LaRh2B2C in I4/mmm was studied in r2SCAN, where its volume equals 13.0 Å3/atom.
BaAl2O4 in Imm2 was studied in r2SCAN, where its volume equals 14.6 Å3/atom. In experiments on BaAl2O4 (P6322), the volume is 14.82 Å³/atom (diffraction).